DFT results

According to r2SCAN, Al3CuNiPt [P3m1, trigonal] (-1.2% uniaxial strain along [1-100]) has a calculated band gap of 0.0 eV. At the rVV10 level, β-molybdenum digermanide shows a calculated band gap of 0.0 eV. When MoGe2 (phase not stated) is measured, the band gap is 0 eV (metallic, no gap). According to PBEsol, BaMgSi [P4/nmm] has a calculated band gap of 0.0 eV. According to HSE06, Ga3Hf5N3Zr [Cm, monoclinic] has a calculated band gap of 0.0 eV. According to optB86b-vdW, Cd4O8SiSn [F-43m, cubic] has a calculated band gap of 0.6 eV. According to HISS, AuCuGa2Te4 [I-42m, tetragonal] has a calculated band gap of 0.7 eV. According to r2SCAN, YZnNiSn2 [I-4m2] (on the lattice of YZnNiGe2) has a calculated band gap of 0.0 eV. At the HSE06 level, BaITe [Immm, orthorhombic] shows a calculated band gap of 1.7 eV. According to HSEsol, In2Rh2Sn [P-3m1, trigonal] (-3% biaxial strain in the (0001) plane) has a calculated band gap of 0.0 eV. At the AK13 level, Cd3PbSe2Te2 [Amm2, orthorhombic] shows a calculated band gap of 1.9 eV. According to HSE06, Li2CdTi6C3 [Cm] has a calculated band gap of 0.0 eV. At the r2SCAN level, HfMnTi4 [C2/m, monoclinic] (-3.6% biaxial strain in the (001) plane, other dimensions held) shows a calculated band gap of 0.0 eV. According to mBEEF, AgRhVW [Pmmm, orthorhombic] has a calculated band gap of 0.0 eV. At the HSE06 level, diyttrium carbide [P-3m1, trigonal] shows a calculated band gap of 0.0 eV. Experiment gives Y2C (R-3m) a band gap of 0 eV (metallic, no gap). According to r2SCAN, As4CaMg5 [P-3m1, trigonal] has a calculated band gap of 1.5 eV. According to HSE06, magnesium oxide (+0.75% uniaxial strain along [111]) has a calculated band gap of 6.5 eV. When unstrained MgO (Fm-3m) is measured, the band gap is 8.0 eV (probably optical gap). According to HSE03, PbSi6Sn [P-42m, tetragonal] (on the lattice of SnGeSi6) has a calculated band gap of 0.0 eV. At the PBEsol+DMFT level, AlRhTaZn [F-43m, cubic] shows a calculated band gap of 0.0 eV. At the r2SCAN level, Al2Te5 [I4/m, tetragonal] (on the lattice of In2Te5) shows a calculated band gap of 1.6 eV. According to HSE06, O6PbSnTi2 [P4mm, tetragonal] has a calculated band gap of 2.4 eV. According to HSE06, CsH2N [P1, triclinic] has a calculated band gap of 3.2 eV. According to DD-r2SCANH+SOC, Ag2Rb2Se4Ti [C222, orthorhombic] has a calculated band gap of 2.7 eV. At the evGW@r2SCAN level, Rb2MgH4 [I4/mmm] shows a calculated band gap of 6.5 eV. At the DSH level, AlAg2InO4 [P-3m1] shows a calculated band gap of 2.8 eV. At the HSE06 level, S3SeSn4 [Cm, monoclinic] shows a calculated band gap of 1.1 eV. As measured, SnS0.75Se0.25 (alloy, orthorhombic, Pnma) has a smallest direct gap of 1.2 eV (film, UV-Vis transmission). According to LDA, BaCdGa3 [F222] has a calculated band gap of 0.0 eV. At the LDA level, Ag2CuGeTe4 [I-42m, tetragonal] shows a calculated band gap of 0.0 eV. At the GW (G0W0@PBEsol) level, Rb2SBr4 [I4/mmm] shows a calculated band gap of 4.1 eV. According to LDA, orthorhombic gallium(III) selenide has a calculated band gap of 0.4 eV. In the lab, Ga2Se3 (β, Cc) shows a band gap of 1.96 eV (300 K, indirect, electroabsorption). At the LDA level, H3ISi [Pmn2_1, orthorhombic] (at 1.5 GPa) shows a calculated band gap of 2.0 eV. At the evGW@r2SCAN level, sulfur trioxide [P2_1/c, monoclinic] (+2% biaxial strain in the (010) plane) shows a calculated band gap of 10.4 eV. According to PBEsol, AlNaSe2 [C2/c, monoclinic] (+0.8% biaxial strain in the (001) plane) has a calculated band gap of 2.5 eV.